| compound | symmetry | system | functional | average volume per atom [Å³ per atom] | observed |
|---|---|---|---|---|---|
| ordered Hf0.75Zr0.25O2 | P-42m, tetragonal | uniaxially strained by -1% along [001] | DFT-PBEsol | 10.9 | - |
| W | Im-3m | - | DFT-PBE | 16.1 | volume 15.85 Å³/atom (298 K, diffraction) |
| platinum boride Pt5B | I4/mmm, tetragonal | - | DFT-PBE | 14.7 | - |
| W4SSe7 | Pm | - | GFN1-xTB (tight binding) | 18.6 | - |